Computed values

Zr3S2Se4 in P-3m1, +2% biaxial strain in the (0001) plane / GFN1-xTB (tight binding) (remark: doubtful: it relaxed to a cell whose proportions differ from the given one's by over 8%) / theoretical smallest valence-to-conduction band gap at the same k-point: 0.039 eV
zinc-blende cadmium monosulfide, +1.5% shear strain between [110] and [001] / r2SCAN0 / theoretical smallest valence-to-conduction band gap at the same k-point: 3.003 eV [experimental value: unstrained CdS (sphalerite, F-43m): band gap 2.42 eV (298 K)]
Cu2ZnSnS3Se in P1, +1% uniaxial strain along [010] / r²SCAN / theoretical smallest valence-to-conduction band gap at the same k-point: 0.361 eV
CsScS2 in P63/mmc / HSE06 / theoretical smallest valence-to-conduction band gap at the same k-point: 3.501 eV
CsAgTe in P63/mmc / HSE06 / theoretical smallest valence-to-conduction band gap at the same k-point: 1.500 eV
ScAlO3 in R3c / DD-RSH-CAM / theoretical smallest valence-to-conduction band gap at the same k-point: 8.393 eV
BaMgAsBr in P4/nmm, -2% biaxial strain in the (110) plane / DD-r2SCANH+SOC / theoretical smallest valence-to-conduction band gap at the same k-point: 2.370 eV
diarsenic triselenide (As2Se3) in P-3m1, at 2 GPa / vdW-DF2 / theoretical smallest valence-to-conduction band gap at the same k-point: 0.311 eV [experimental value: As2Se3 (phase not stated) at ambient pressure: smallest direct gap 2.2 eV (single crystal, optical absorption and photoconduction)]
Si7C in Pmm2, -1.2% uniaxial strain along [010] / HSE06 / theoretical smallest valence-to-conduction band gap at the same k-point: 0.309 eV / strain energy: 1.802 meV atom⁻¹ / uniaxial stress (+ tensile, − compressive): -2.783 GPa
ZnTe in Pmmn / HSE06 / theoretical smallest valence-to-conduction band gap at the same k-point: 2.149 eV [experimental value: ZnTe (F-43m): band gap 2.3 eV (300 K)]
LiCuTe in F-43m / DD-r2SCANH / theoretical smallest valence-to-conduction band gap at the same k-point: 2.146 eV
BaSeBr in Immm / HSE06 / theoretical smallest valence-to-conduction band gap at the same k-point: 2.794 eV
Al2SiO5 in Cmcm / DSH / theoretical smallest valence-to-conduction band gap at the same k-point: 9.672 eV [experimental value: Al2SiO5 (Pnma): band gap 9.1 eV (single crystal, XPS valence edge plus core-level electron energy loss onset)]
Cu4Zr2Se3S3 in Cm, -3% biaxial strain in the (001) plane / r²SCAN / theoretical smallest valence-to-conduction band gap at the same k-point: 0.530 eV
InAl3Sb2P2 in P3m1, +1.5% uniaxial strain along [1-100], other dimensions held / DD-RSH-CAM / theoretical smallest valence-to-conduction band gap at the same k-point: 0.679 eV
CsGeO6I in P312 / PBEsol+D3 / theoretical smallest valence-to-conduction band gap at the same k-point: 2.402 eV
BN in F-43m, +0.5% biaxial strain in the (111) plane / PBEsol / theoretical smallest valence-to-conduction band gap at the same k-point: 8.687 eV [experimental value: BN (hexagonal (layered), P63/mmc): smallest direct gap 6.42 eV (film, 300 K, photocurrent excitation spectroscopy)]
SrCaNCl in P-3m1 / PBE0 / theoretical smallest valence-to-conduction band gap at the same k-point: 3.900 eV
BeCd2Te3 in Cmc21 / PBEsol+D3 / theoretical smallest valence-to-conduction band gap at the same k-point: 1.304 eV
orthorhombic lanthanum orthotantalate, +2% uniaxial strain along [010] / HSE06 / theoretical smallest valence-to-conduction band gap at the same k-point: 5.137 eV
CsRbK2MgAs2 in R3m / HSE06 / theoretical smallest valence-to-conduction band gap at the same k-point: 1.077 eV / orientationally averaged effective hole mass (harmonic average): 1.608 m_0
Hf3Si5C8 in P3m1, on the lattice of Ti3Si5C8 / r²SCAN / theoretical smallest valence-to-conduction band gap at the same k-point: 0.821 eV
KAsF4 in C2, +1.5% biaxial strain in the (001) plane, other dimensions held / r2SCAN+D3(BJ)-ATM / theoretical smallest valence-to-conduction band gap at the same k-point: 5.405 eV
Na2CuGaF6 in C2/m, on the lattice of Ag2CuGaF6 / TASK / theoretical smallest valence-to-conduction band gap at the same k-point: 4.048 eV
GaAl3As4 in Cm / DD-RSH-CAM / theoretical smallest valence-to-conduction band gap at the same k-point: 1.914 eV [experimental value: Ga0.25Al0.75As (alloy, F-43m): smallest direct gap 2.42 eV (300 K, Schottky barrier photoresponse)]
elemental sulfur (S) in Cmme, at 2 GPa / LDA / theoretical smallest valence-to-conduction band gap at the same k-point: 0.576 eV
BaAlGaPo4 in I222 / TM / theoretical smallest valence-to-conduction band gap at the same k-point: 0.872 eV
GaAl3N4 in R3m / HSE06 / theoretical smallest valence-to-conduction band gap at the same k-point: 4.484 eV [experimental value: GaAl3N4 (alloy, P63mc): band gap 5.2 eV (film, doped, 295 K, photoluminescence)]
PbZn3Se2Te2 in Cm, on the lattice of CdZn3Se2Te2 / GLLB-SC / theoretical smallest valence-to-conduction band gap at the same k-point: 1.747 eV
Cu2Ga2GeO6 in C2/m, at 9 GPa / DD-r2SCANH / theoretical smallest valence-to-conduction band gap at the same k-point: 3.591 eV
Cs4AuCuAs2 in C2/m / DD-RSH-CAM / theoretical smallest valence-to-conduction band gap at the same k-point: 2.126 eV
Al7P2As3Sb2 in R3m / PBEsol / theoretical smallest valence-to-conduction band gap at the same k-point: 0.595 eV